First-principles data

* cadmium zinc selenide CdZn2Se3 [P3m1, No. 156], +1.5% uniaxial strain along [11-20]: DFT (LDA) electron effective mass 0.06 m0
* indium copper oxide InCu3O2 [Pmma, No. 51]: PBEsol+U DOS near EF (about ±0.4 eV) 0.115 states/eV per atom
* indium scandium oxide InScO3 [C2/m, No. 12], on the lattice of InGaO3: rSCAN electron effective mass 0.47 m0
* Ta2NbP3 [P-6m2]: PET-OMAD-S (machine-learned potential) Hill-averaged shear modulus GH 108.5 GPa, isotropic Young's modulus in the Voigt–Reuss–Hill (VRH) scheme 273.3 GPa, elastic constant C11 258.0 GPa, elastic constant C12 113.6 GPa, elastic constant C13 159.2 GPa, elastic constant C33 388.3 GPa
* barium zirconium titanium oxide Ba3ZrTi2O9 [Pmm2, No. 25]: PET-OMAD-S (machine-learned potential) atomic volume 13.5 A^3/atom
* La-Pd-Zn-Sn compound La2Pd2ZnSn [Pc, No. 7]: DFT-r2SCAN formation energy -0.78 eV per atom
* TaGe [F-43m]: DFT-PBEsol (remark: without LO-TO splitting) ω_max(Γ) 243 1/cm
* In3P2Sb [C222]: PET-OMAD-S (machine-learned potential) Hill-averaged shear modulus GH 25.43 GPa, isotropic Young's modulus in the Voigt–Reuss–Hill (VRH) scheme 66.05 GPa, highest Gamma-point phonon wavenumber of the calculated cell 308.8 1/cm, relative energy E_rel (reference: I-4m2 ordering) 0.849 meV/atom
* orthorhombic ZnSiN2 [Pna21, No. 33], +1.5% uniaxial strain along [100], other dimensions held: DFT-PBEsol average nearest-neighbor distance ⟨dNN⟩ 1.822 Å, minimum first-shell coordination distance d_min of Zn 2.030 Å, maximum distance from Zn to its first-shell neighbors 2.061 Å
* lanthanum iron scandium oxide La2FeScO6 [P4/mmm, No. 123], at 5 GPa: DFT-PBEsol dilatation ΔV/V -2.530 %
* gold lead phosphide Au4PbP10 [R3m, No. 160]: PET-MAD-S 1.6 (machine-learned potential) elastic constant C44 39.16 GPa, Poisson's ratio (Hill) 0.285, longitudinal sound speed in the polycrystalline material 4.297 km s⁻¹, shear sound speed (polycrystalline) 2.358 km s⁻¹, ΘD (elastic) 285.6 K
* ReSTe [R3m, No. 160], at 2 GPa: rev-vdW-DF2 atomic volume 20.3 A^3/atom; vs experimental value: ReSTe (F-43m) at ambient pressure: volume = 21.11 Å³/atom (296 K, diffraction)